Formula, Symmetry, System, Functional, Remark, Top optical phonon [cm⁻¹], measured
rhombohedral CdS, "R3m, No. 160", (0001)-plane biaxial strain: +0.75%, HSE06, without LO-TO splitting, 293, "CdS (F-43m): highest zone-centre phonon = 246 cm⁻¹ (film, 4.1 nm, 100 K, in situ resonant Raman)"
orthorhombic MgAgCa2, "Amm2, No. 38", -, PBEsol, without LO-TO splitting, 239, -